[DFT (PBEsol)] GeCrTe3 [R-3]: magnetic moment = 0.60 μ_B/atom; vs observed: net moment = 0.6 μB/atom (roughly, at 2 K, by SQUID magnetometry, on a single crystal)
[DFT-LDA] InCr2FeO4Cl4, sheet (remark: not the ground state): magnetic moment = 0.85 μ_B/atom
[DFT (PBEsol)] VNiSi [F-43m], (110) surface, 9.6 Å film: magnetic moment = 0.00 μ_B/atom
[r2SCAN+rVV10] alpha-TiBr3: magnetic moment = 0.25 μ_B/atom
[rev-vdW-DF2] BeFeCo2 [Fm-3m]: magnetic moment = 1.08 μ_B/atom
[DFT (PBE)] MoTa2VO8 [Cm]: magnetic moment = 0.25 μ_B/atom
[WC] Co, (0001) film, about 14 Å thick, with Rh for the outermost Co: magnetic moment = 1.31 μ_B/atom
[DFT-LDA] MnPdGe [P-62m]: magnetic moment = 1.07 μ_B/atom; vs observed: net moment = 1.17 μB/atom (at 6 K)
[DFT (r2SCAN)] CrI3, atomically thin sheet: magnetic moment = 0.75 μ_B/atom
[DFT (PBE)] MnNi2Ge2 (001) surface [Cmcm], film 5.0 angstroms in thickness: magnetic moment = 0.63 μ_B/atom
[RPBE] NiO [Fm-3m], (001) surface, 4.2 Å film (remark: not the ground state): magnetic moment = 0.92 μ_B/atom
[DFT (PBE)] MnTaO4 [C2/m]: magnetic moment = 0.67 μ_B/atom
[hybrid DFT (HSE06)] CdMnTe2 (11-20) surface [P3m1], film 4.5 angstroms in thickness (remark: not the ground state): magnetic moment = 1.25 μ_B/atom
[DFT (r2SCAN)] FeSe [P63/mmc]: magnetic moment = 1.27 μ_B/atom
[DFT (PBE)] Fe2RhCo [Cmcm]: magnetic moment = 2.14 μ_B/atom
[DFT (PBE)] Rb4MoSe3S [R3m]: magnetic moment = 0.22 μ_B/atom
[optB86b-vdW] NiFe, (110)-oriented slab, parent-cubic {100} orientation, thickness of about 9 Å, with replacement of the outermost iron by manganese: magnetic moment = 1.90 μ_B/atom
[DFT-LDA] CrGeTe2 [Pnnm], (100) surface, 10.2 Å film: magnetic moment = 1.00 μ_B/atom
[DFT (PBE)] CdMnSeTe [R3m] (remark: not the ground state): magnetic moment = 1.25 μ_B/atom
[DFT (PBE)] CoAl (11-20) surface [R-3m], film 6.8 angstroms in thickness: magnetic moment = 0.41 μ_B/atom
[DFT (PBE)] LiMnS2 [R-3m], (11-20) surface, 7.0 Å film (remark: not the ground state): magnetic moment = 1.00 μ_B/atom
[DFT-LDA] Ni2MnGa [I4/mmm], (100) surface, 7.5 Å film: magnetic moment = 0.98 μ_B/atom
[DFT (PBE)] MnBi (10-10) surface [P63/mmc], film 7.5 angstroms in thickness: magnetic moment = 1.81 μ_B/atom
[DFT (PBE)] FeCoB2 [Pmc21], (010) surface, 11.8 Å film: magnetic moment = 0.44 μ_B/atom
[DFT (PBEsol)] Na2ReIBr5, sheet: magnetic moment = 0.33 μ_B/atom
[DFT-LDA] Pd5Ni [P-3m1]: magnetic moment = 0.31 μ_B/atom
[HSEsol] CuNi2I6 [C2/m], atomically thin sheet, layer number N = 1 (remark: not the ground state): magnetic moment = 0.41 μ_B/atom
[DFT (PBEsol)] Fe3Ni2 [C2/m]: magnetic moment = 1.75 μ_B/atom; vs observed: Fe0.6Ni0.4 (alloy, Fm-3m): saturation moment per atom = 1.78 μB (magnetisation)
[DFT (PBEsol)] Fe, (001) film, about 9 Å thick: magnetic moment = 2.56 μ_B/atom
[DFT (PBEsol)] SrRuO3 [I4/mcm]: magnetic moment = 0.32 μ_B/atom; vs observed: SrRuO3 (orthorhombic): saturation moment per atom = 0.28 μB (low temperature)
[DFT (PBEsol)] Mn3W [Fm-3m] (remark: doubtful): magnetic moment = 0.74 μ_B/atom
[DFT-LDA] L12 PtNi3 [Pm-3m], (111) surface, 6.2 Å film: magnetic moment = 0.61 μ_B/atom